Computed values

GFN1-xTB (tight binding) predicts that β-trisilicon tetranitride in No. 176 (biaxially strained by -1% in the (10-10) plane) has an atomic volume of 11.2 Å³/atom. In experiments on unstrained Si3N4 (P63/m), the volume is 10.39 Å³/atom (150 K, diffraction).
PBEsol gives WTiC2 (tungsten titanium carbide) in No. 166 an atomic volume of 10.1 Å³/atom.
r²SCAN gives Ba2HfNbO6 (barium hafnium niobium oxide) in No. 123 an atomic volume of 14.2 Å³/atom.
MACE-MPA-0 (machine-learned potential) predicts that Mg2HgS3 (magnesium mercury sulfide) in No. 156 has an atomic volume of 24.5 Å³/atom.